Calculated properties

We ran r2SCAN on Bi3O3(AsO4) (space group R3m) (remark: without LO-TO splitting) and found that its ω_max(Γ) is 773 cm^-1. We ran r2SCAN on BaPbP2O7 (space group Pnma) (remark: has imaginary modes; without LO-TO splitting) and found that its ω_max(Γ) is 1154 cm^-1. When K2PtAs2 (space group Cmcm) is calculated with r2SCAN+rVV10 (remark: without LO-TO splitting), the ω_max(Γ) is 289 cm^-1. When LaCdTl (space group P6_3/mmc) is calculated with r2SCAN (remark: has imaginary modes; without LO-TO splitting), the ω_max(Γ) is 139 cm^-1. We ran r2SCAN on MgTiIn2 (space group P4/mmm) (remark: without LO-TO splitting) and found that its ω_max(Γ) is 252 cm^-1. We ran r2SCAN on YIn3S6 (space group P2_1/m) (remark: without LO-TO splitting) and found that its ω_max(Γ) is 343 cm^-1. We ran r2SCAN on 3R β-CuSCN (space group R3m) (remark: without LO-TO splitting) and found that its ω_max(Γ) is 2198 cm^-1. When it is measured, the highest zone-centre phonon is 2173 cm⁻¹ (3-layer polytype, powder, Raman). We ran r2SCAN+U on manganese tantalate (MnTa2O6) (space group Pbcn) (remark: without LO-TO splitting) and found that its ω_max(Γ) is 877 cm^-1.